Computed values

Within PBEsol, CaAl2Si2 (P-3m1) is found to have a lattice constant a of 4.131 Å and a lattice constant c of 6.983 Å. Experimentally, it has a = 4.13, c = 7.145 Å (single crystal, single-crystal X-ray diffraction).
CdHgSe2 (P3m1) was studied in PW91, where its theoretical band gap equals 0.00 eV.
Sn_Ge (q = 0) in ordered Sn0.5Ge0.5 (Pmma) (32-atom supercell) was studied in r2SCAN, where its density of states within about 0.4 eV of the Fermi level equals 0.072 states/eV per atom.
The (100) facet of Mg3SSe2 (I-4m2) (4.1 Å slab) was studied in PBEsol, where its electron affinity equals 3.01 eV.
Within PBE, intermetallic GdY2Fe9 (R3m) is found to have a volume of 15.2 Å³ per atom.
Within LDA, v_O (q = 0) (next to 1 Sc and 3 Zn) in ScZnInO4 (scandium zinc indium oxide) (R3m) (28-atom host supercell, chemical potentials taken from the elemental phases) (remark: doubtful: it includes the strain energy of another functional's geometry) is found to have a formation energy of 5.10 eV.
Within PBE+D3, the (10-10) facet of intermetallic AuCuSn2 (P-3m1) (11.0 Å slab) (remark: doubtful: it includes the strain energy of another functional's geometry) is found to have a surface energy of 1.03 J/m².
LaRu3Ge2 (lanthanum ruthenium germanide) (P6/mmm) was studied in PBEsol, where its volume equals 17.2 Å³ per atom.
Within PBEsol, Ge_Si in D03 trimanganese silicide (doped with 12.5% germanium) (remark: doubtful) is found to have a density of states within about 0.4 eV of the Fermi level of 0.844 states/eV per atom, a spin polarisation near the Fermi level of 71.24 %, a net spin moment of the cell of 8.503 μB and a largest spin moment on one atom of 2.309 μB.
W2MoSi6 (tungsten molybdenum silicide) (C222) was studied in PBEsol, where its lattice constant a equals 4.579 Å, its lattice constant b equals 7.938 Å and its lattice constant c equals 6.601 Å.
The (11-20) surface of HgZnSSe (P3m1) (6.0 Å film) was studied in PBEsol, where its surface energy equals 0.21 J/m².
The (100) surface of Cd2HgSSe2 (Imm2) (8.5 Å film) was studied in r2SCAN, where its electron affinity equals 4.45 eV.